First-principles data

V2Os5AlB2 [P4/mbm] was studied in PBE, where its E_f equals -0.3 eV/atom.
Within r²SCAN, lanthanum tungsten nitride [Pna2_1] is found to have an E_f of -1.2 eV/atom.
Within r²SCAN, Sr2PtGeO6 [Fm-3m] is found to have an E_f of -2.0 eV/atom.
HB3O4 [I212121] was studied in r²SCAN, where its E_f equals -2.1 eV/atom.
Within rev-vdW-DF2, defect chalcopyrite cadmium gallium telluride is found to have an E_f of -0.3 eV/atom.
Cs2PbF6 [Amm2] was studied in HSEsol, where its E_f equals -2.4 eV/atom.
Within r2SCAN+rVV10, CsSbBr6 [F-43m] is found to have an E_f of -0.9 eV/atom.
Within r2SCAN+U, Mn9O10 [C2/m] is found to have an E_f of -2.0 eV/atom.
Within PBE, chromium(IV) oxide [I4/m] is found to have an E_f of -1.9 eV/atom. Measurements on CrO2 (P42/mnm) find a formation enthalpy of -598 kJ/mol, or -2.066 eV/atom (298 K).
Within PBE, Cu2MgS2 [P-3m1] is found to have an E_f of -0.6 eV/atom.
Ca3Zn6Ga2N8 [P3m1] was studied in r²SCAN, where its E_f equals -0.5 eV/atom.
Mn5VO8 [P-1] was studied in r2SCAN+U, where its E_f equals -2.1 eV/atom.
LiHfIr2H6 [Fm-3m] was studied in r²SCAN, where its E_f equals -0.2 eV/atom.
Sr15Ni3N2 [P-3m1] was studied in r²SCAN, where its E_f equals -0.2 eV/atom.
Within PBE, LuCuSn [F-43m] is found to have an E_f of -0.5 eV/atom.
Nb4Ni2N [Fd-3m] was studied in r²SCAN, where its E_f equals -0.6 eV/atom.
Within r²SCAN, Ge2SiO6 [C2] is found to have an E_f of -2.2 eV/atom.
TlAgS [Pnma] was studied in PBE, where its E_f equals -0.2 eV/atom. Measurements on it find a formation enthalpy of -72.91 kJ/mol (298 K, EMF).
K2NbTlPo4 [I-42m] was studied in r2SCAN+rVV10, where its E_f equals -0.5 eV/atom.
Within r2SCAN+U, CoVO4 [Imma] (no spin) is found to have an E_f of -1.8 eV/atom.
Within PBE, HfBe [Cmcm] is found to have an E_f of -0.1 eV/atom.
Cs3AuC4 [Pmmm] was studied in HSE06, where its E_f equals 0.3 eV/atom.
Within r²SCAN, KAuTe [Pmma] is found to have an E_f of -0.8 eV/atom.
LaYbAl4 [F-43m] was studied in r²SCAN, where its E_f equals -0.5 eV/atom.